Computed values

According to bond-order (force field), CdZn7Te8 in R3m (remark: without LO-TO splitting) has an ω_max(Γ) of 238 cm⁻¹.
At the rigid-ion Morse (force field) level, Ba3Ti2SnO9 in Cmmm (remark: without LO-TO splitting) shows an ω_max(Γ) of 696 cm⁻¹.
At the PBEsol level, InGa2N3 in I-4m2 (-2% uniaxial strain along [001]) (remark: without LO-TO splitting) shows an ω_max(Γ) of 639 cm⁻¹.
At the PBEsol level, V2HfCN2 in I4/mmm (remark: without LO-TO splitting) shows an ω_max(Γ) of 712 cm⁻¹.
Experiment gives unstrained K2GeF6 (P-3m1) a highest zone-centre phonon of 630 cm⁻¹ (powder, Raman). According to PBEsol, trigonal K2GeF6 (-0.5% uniaxial strain along [0001]) (remark: without LO-TO splitting) has an ω_max(Γ) of 582 cm⁻¹.
According to PBEsol, TlNaI2 in P4/mmm (remark: without LO-TO splitting) has an ω_max(Γ) of 108 cm⁻¹.
At the PET-OMAD-S (machine-learned potential) level, cubic Laves phase LaNi2 (-4.5% biaxial strain in the (001) plane) (remark: without LO-TO splitting) shows an ω_max(Γ) of 271 cm⁻¹.
According to r2SCAN+rVV10, WMoTe4 in P-6m2 (remark: without LO-TO splitting) has an ω_max(Γ) of 292 cm⁻¹.
According to GFN1-xTB (tight binding), Sn3Si5 in P-43m (+1.2% uniaxial strain along [111]) (remark: without LO-TO splitting) has an ω_max(Γ) of 436 cm⁻¹.
At the SevenNet-0 (machine-learned potential) level, NaYZn6P5 in I4mm (remark: without LO-TO splitting) shows an ω_max(Γ) of 315 cm⁻¹.
According to Stillinger-Weber (force field), a free-standing 2D crystal of WMoS4 (+2% uniaxial strain in its plane, at right angles to a shortest lattice vector) (remark: without LO-TO splitting) has an ω_max(Γ) of 498 cm⁻¹.
At the rigid-ion Morse (force field) level, Sr2CaO3 in P-3m1 (-1.2% biaxial strain in the (0001) plane) (remark: without LO-TO splitting) shows an ω_max(Γ) of 516 cm⁻¹.
According to PET-MAD-S 1.6 (machine-learned potential), AgZnGaAs2 in P2/m (remark: without LO-TO splitting) has an ω_max(Γ) of 185 cm⁻¹.
At the SevenNet-l3i5 (machine-learned potential) level, Ba2SnRuO6 in P4/mmm (remark: without LO-TO splitting) shows an ω_max(Γ) of 647 cm⁻¹.
As measured, unstrained SiC (3C (zinc blende), F-43m) has a highest zone-centre phonon of 797.5 cm⁻¹ (292 K, FTIR reflectance). At the PBE level, 3C-SiC in F-43m (-1.5% uniaxial strain along [001], other dimensions held) (remark: without LO-TO splitting) shows an ω_max(Γ) of 789 cm⁻¹.
At the AM05 level, ScInN2 in R-3m (+1.5% biaxial strain in the (0001) plane, other dimensions held) (remark: without LO-TO splitting) shows an ω_max(Γ) of 553 cm⁻¹.
At the PBE level, NiFe in Pm-3m (remark: without LO-TO splitting) shows an ω_max(Γ) of 216 cm⁻¹.
According to PBE, Au3Zn in Pm-3m (remark: without LO-TO splitting) has an ω_max(Γ) of 138 cm⁻¹.
According to MACE-MPA-0 (machine-learned potential), Hf2Zr2SnS10 in R-3m (remark: without LO-TO splitting) has an ω_max(Γ) of 305 cm⁻¹.
Experiment gives Te (P3221) a highest zone-centre phonon of 142 cm⁻¹ (Raman). At the r2SCAN level, trigonal Te in P3_221 (remark: without LO-TO splitting) shows an ω_max(Γ) of 141 cm⁻¹.
According to PET-OMAD-S (machine-learned potential), B2 TiCu (remark: without LO-TO splitting) has an ω_max(Γ) of 201 cm⁻¹.
According to PET-OMat-S (machine-learned potential), Cr2Te3 in R-3 (remark: without LO-TO splitting) has an ω_max(Γ) of 221 cm⁻¹.
According to MACE-MPA-0 (machine-learned potential), NiCo2B in Pnma (remark: without LO-TO splitting) has an ω_max(Γ) of 621 cm⁻¹.
At the r2SCAN level, LaScPb in I4/mmm (remark: without LO-TO splitting) shows an ω_max(Γ) of 201 cm⁻¹.